We ran PBEsol on InSiP (#160) and found that its lowest optical phonon frequency at Γ (imaginary shown as negative) is 45.79 cm⁻¹, its orientation-averaged phonon thermal conductivity at room temperature is 32.28 W/(m K), its lattice thermal conductivity κ⊥ (normal to c) at room temperature is 35.50 W/(m K), its κph ∥ c at room temperature is 25.85 W/(m K) and its isotopically pure lattice thermal conductivity κ_pure at room temperature, averaged over x, y and z is 32.68 W/(m K).
We ran r2SCAN on the silver bismuth antimonide Ag6BiSb (#25) and found that its computed band gap Eg is 0.0 eV.
We ran rev-vdW-DF2 on the iron nitride Fe3N2 (#139) (-0.75% uniaxial strain along [100]) (remark: not the ground state) and found that its mean density of states in a window of roughly ±0.4 eV centred on EF is 1.193 states/eV per atom and its maximum local spin moment is 2.388 μ_B.
We ran r2SCAN on zinc-blende GaP (F-43m) and found that its atomic volume is 20 Å³ per atom. Experiment gives it a volume of 20.24 Å³/atom (diffraction).
We ran HSE06 on the barium silver silicide Ba2AgSi (#160) and found that its computed band gap Eg is 0.0 eV.
When NaTiFeBiO6 (#146) is calculated with revTPSS, the computed band gap Eg is 0.0 eV.
We ran SCAN+rVV10 on AsS2 (#5) and found that its atomic volume is 23 Å³ per atom.
When Ti2CN4 (#164) is calculated with BEEF-vdW (remark: without LO-TO splitting), the highest optical phonon frequency at Γ is 2068 cm⁻¹.
When La3RuZn2 (P4/mmm) (-2.4% biaxial strain in the (001) plane, other dimensions held) is calculated with HSE06, the computed band gap Eg is 0.0 eV.
We ran LDA on the rubidium lithium bismuth antimonide Rb4Li2BiSb (#38) and found that its atomic volume is 37 Å³ per atom.
When intermetallic ZrAg2In (#216) is calculated with LDA, the mean density of states in a window of roughly ±0.2 eV centred on EF is 0.467 states/eV per atom and the ⟨vF⟩ is 4.794 10⁵ m/s.
We ran LDA on Mo2InGaO8 (Imm2) (remark: doubtful: it includes the strain energy of another functional's geometry) and found that its formation energy from the elements is -2.1 eV/atom.
When Na3TeF (#221) (-2.4% biaxial strain in the (001) plane) is calculated with PBEsol, the atomic volume is 20 Å³ per atom.
When MgPbSeS (#1) is calculated with rMS-RPBEl (remark: doubtful), the CBM effective mass is 0.50 m_0.
When α-SnO (P4/nmm) (-3% uniaxial strain along [110], other dimensions held) is calculated with optB88-vdW, the energy relative to the unstrained structure is 8.706 meV/atom and the σ_uniaxial (tensile > 0) is -4.923 GPa.
When Ti3GaAl2 (Cmmm) is calculated with PET-OMAD-S (machine-learned potential), the isotropic shear modulus μ (Hill approximation) is 62.72 GPa, the isotropic Young's modulus in the Voigt–Reuss–Hill (VRH) scheme is 158.4 GPa, the Voigt-Reuss-Hill Poisson ratio ν_VRH is 0.263, the longitudinal wave velocity of the polycrystalline aggregate is 6.397 km/s, the polycrystalline transverse sound velocity is 3.627 km/s and the θD^el is 481.4 K.
We ran optPBE-vdW on rock-salt GaTe (Fm-3m) (+2.25% biaxial strain in the (001) plane, other dimensions held) and found that its lowest optical phonon frequency at Γ (imaginary shown as negative) is 23.92 cm⁻¹.
When Cs3Ga3Sb2AsH3 (R3) is calculated with optB88-vdW, the polycrystalline transverse sound velocity is 1.601 km/s and the θD^el is 176.2 K.
We ran PET-OMat-S (machine-learned potential) on KGeSb (#160) and found that its atomic volume is 33 Å³ per atom.
We ran BLYP on intermetallic Y4RuNi (#97) and found that its mean density of states in a window of roughly ±0.4 eV centred on EF is 1.169 states/eV per atom.
We ran LDA on CrPt5 (P-62m) (remark: not the ground state) and found that its total magnetic moment per atom is 0.4 μB per atom.
We ran MACE-MPA-0 (machine-learned potential) on Ba4Ca2HfO8 (I4/mmm) and found that its formation energy from the elements is -2.9 eV/atom.
We ran PET-OMat-S (machine-learned potential) on intermetallic Ir2PdGa3 (#123) and found that its lowest optical phonon frequency at Γ (imaginary shown as negative) is 46.64 cm⁻¹.
We ran PBEsol on the calcium magnesium selenide CaMgSe2 (#63) and found that its lowest optical phonon frequency at Γ (imaginary shown as negative) is 58.89 cm⁻¹, its average electronic part of the relative permittivity is 5.749 and its orientationally averaged refractive index in the long-wavelength limit is 2.398.